First-principles data

Task: estimate the GW (G0W0@PBEsol) result for In₂GaP₃ in Imm2, No. 44.
Answer: calculated smallest direct gap 1.677 eV

Task: estimate the PBE0@PBE result for 1T-SnSSe.
Answer: calculated smallest direct gap 2.662 eV

Task: estimate the GW (G0W0@PBE) result for zinc metasilicate in C2/m, No. 12 (-2.25% uniaxial strain along [010]).
Answer: calculated smallest direct gap 5.085 eV

Task: estimate the r²SCAN+rVV10 result for monoclinic indium monoselenide.
Answer: calculated smallest direct gap 1.363 eV
In the lab, InSe (rhombohedral, R3m) shows a smallest direct gap of 1.35 eV.

Task: estimate the HSE03 result for Mg₂STe in P4/mmm, No. 123.
Answer: calculated smallest direct gap 1.825 eV

Q: What does r²SCAN give for TaMnRhAl in F4̄3m, No. 216?
A: The calculated smallest direct gap is 0.653 eV.

Task: estimate the HSE06 result for bismuth oxysulfide in I4/mmm, No. 139.
Answer: calculated smallest direct gap 2.325 eV

Task: estimate the HSE06@PBE result for Pb₃Cd₂Se₅ in C2/m, No. 12 (+2% biaxial strain in the (001) plane).
Answer: calculated smallest direct gap 1.687 eV

Task: estimate the HSE06@PBE result for a freestanding sheet of CdHgBr₄ (+0.8% uniaxial strain in its plane, at right angles to a shortest lattice vector).
Answer: calculated smallest direct gap 3.237 eV

Task: estimate the PBEsol result for Cd2STe in P3m1 (+3% biaxial strain in the (0001) plane, other dimensions held) (remark: doubtful: the gap is so narrow that the bands may be crossed or inverted).
Answer: calculated smallest direct gap 0.038 eV

Task: estimate the r²SCAN result for B1 sodium iodide.
Answer: calculated smallest direct gap 4.477 eV
Experiment gives it a band gap of 5.9 eV (300 K, Tl-activated scintillator).

Q: What does HSE06 give for alpha-quartz silicon dioxide?
A: The calculated smallest direct gap is 7.879 eV.
As measured, SiO2 (P42/mnm) has an optical gap of 8.75 eV (single crystal, 290 K, optical absorption threshold).

Task: estimate the PBE result for InAl2P2As in P3m1.
Answer: calculated smallest direct gap 1.494 eV

Q: What does mBJ give for SnCSi2O8 in Immm?
A: The calculated smallest direct gap is 3.902 eV.

Q: What does PBEsol+D3(BJ) give for CsNa₃S₂ in C2/m, No. 12?
A: The calculated smallest direct gap is 2.072 eV.

Q: What does rev-vdW-DF2 give for Sn₆S₅Se in Amm2, No. 38?
A: The calculated smallest direct gap is 0.187 eV.

Q: What does PBE0@PBE give for willemite-II silicon nitride (+1.5% biaxial strain in the (111) plane)?
A: The calculated smallest direct gap is 6.199 eV.
As measured, unstrained Si3N4 (cubic spinel, Fd-3m) has a band gap of 4.8 eV (powder, soft X-ray absorption and emission spectroscopy).

Q: What does HSE06@PBE give for GeHf₂N₄ in Pm, No. 6?
A: The calculated smallest direct gap is 2.470 eV.

Task: estimate the LDA result for Cd₃SeTe₂ in Imm2, No. 44.
Answer: calculated smallest direct gap 0.238 eV

Q: What does LDA give for Rb2IBr in P4/mmm (on the lattice of Cs2IBr)?
A: The calculated smallest direct gap is 2.797 eV.

Task: estimate the PBE result for epsilon-indium(III) sulfide (+3% biaxial strain in the (11-20) plane, other dimensions held) (remark: doubtful: the gap is so narrow that the bands may be crossed or inverted).
Answer: calculated smallest direct gap 0.277 eV
Experiment gives unstrained In2S3 (β, I41/amd) a smallest direct gap of 2.03 eV (300 K, optical).

Q: What does HSE06@PBE give for Sr₃GeTe in P3m1, No. 156?
A: The calculated smallest direct gap is 1.049 eV.

Q: What does HSE06@PBE give for Cs₂AgGaCl₆ in P3̄m1, No. 164?
A: The calculated smallest direct gap is 3.836 eV.

Task: estimate the HSE06@PBE result for Ga₅P₄As in Imm2, No. 44.
Answer: calculated smallest direct gap 2.075 eV
Measurements on GaP0.8As0.2 (alloy, F-43m) find a smallest direct gap of 2.44 eV (polycrystal, 1e+17 carriers per cm³, 300 K, electroreflectance).

Task: estimate the PBE0@PBE result for SnSiO₄ in P2₁/c, No. 14.
Answer: calculated smallest direct gap 4.381 eV

Task: estimate the HSE06 result for a sheet of ZrSeTe.
Answer: calculated smallest direct gap 1.056 eV

Task: estimate the rev-vdW-DF2 result for B3P2As in Imm2.
Answer: calculated smallest direct gap 1.900 eV

Task: estimate the MS2 result for HfSnO₄ in I4₁/a, No. 88 (at 12 GPa).
Answer: calculated smallest direct gap 3.913 eV

Task: estimate the LDA result for thallium tetrachlorozincate in P2₁, No. 4 (remark: doubtful: it relaxed to a cell whose proportions differ from the given one's by over 8%).
Answer: calculated smallest direct gap 3.367 eV

Task: estimate the HSE06@PBE result for a sheet of SnZrF6.
Answer: calculated smallest direct gap 6.520 eV

Q: What does GW (G0W0@PBE) give for AlGa₃N₄ in P3m1, No. 156 (-2.25% uniaxial strain along [11-20], other dimensions held)?
A: The calculated smallest direct gap is 3.650 eV.
Experimentally, AlGa3N4 (alloy, P63mc) has a band gap of 3.95 eV (film, 106 nm, 300 K, spectroscopic ellipsometry).

Q: What does GW (G0W0@PBE) give for CsAuSe in Cmcm, No. 63 (+2.25% biaxial strain in the (001) plane)?
A: The calculated smallest direct gap is 2.988 eV.